Calculated properties

HSE06 predicts that BaFeRhP2 (I-4m2) has an elastic stiffness constant C33 of 132.8 GPa, an elastic stiffness constant C44 of 44.70 GPa, a Poisson's ratio νH in the Hill approximation of 0.240, a polycrystalline longitudinal elastic wave velocity vl of 5.343 km/s, a vt (polycrystal) of 3.126 km/s and a Debye characteristic temperature from elastic data of 389.6 K.
HSE06 predicts that the (100) surface of BeHg3S4 (I-42m) (8.4 Å film) has a calculated direct gap Eg,dir of 1.842 eV.
r²SCAN predicts that HfTa2SiGe (Pmc2_1) has a DOS near EF (about ±0.4 eV) of 0.281 states/eV per atom, an isotropic shear modulus μ (Hill approximation) of 120.7 GPa, a Hill Young's modulus EH of 299.2 GPa, an excess enthalpy over a mechanical mixture of P4/mbm HfTa2Si2 and P4/mbm HfTa2Ge2 of 1.306 meV per atom, a Poisson's ratio νH in the Hill approximation of 0.240 and a polycrystalline longitudinal elastic wave velocity vl of 5.249 km/s.
PBEsol gives GaB4As5 (Imm2) an isotropic shear modulus μ (Hill approximation) of 97.55 GPa, a Hill Young's modulus EH of 230.8 GPa, a Poisson's ratio νH in the Hill approximation of 0.183, an empirically estimated Vickers hardness of 14.73 GPa and a polycrystalline longitudinal elastic wave velocity vl of 6.869 km/s.
HSE06 predicts that Ba4Sr4Ca5 (P-1) has a DOS near EF (about ±0.4 eV) of 1.124 states/eV per atom.
vdW-DF3-opt2 gives neutral Sb on the Ca site (3-fold site) in Ca5SbP2 (I4/mcm) (32-atom cell, from the pure elements) (remark: doubtful: it includes the strain energy of another functional's geometry) an E_form of 1.81 eV.
PBEsol+DMFT predicts that Li incorporated on the Fe sublattice in CsCl-type CoFe (1 in 16) has a largest persistent d-electron local moment in the paramagnet of 2.438 Bohr magnetons and a largest equal-time local magnetic moment of any d shell of 2.704 Bohr magnetons.
HSE06 predicts that LuVO4 (P2/c) has a calculated band gap of 3.32 eV. In the lab, LuVO4 (I41/amd) shows a band gap of 3.87 eV (luminescence excitation spectra).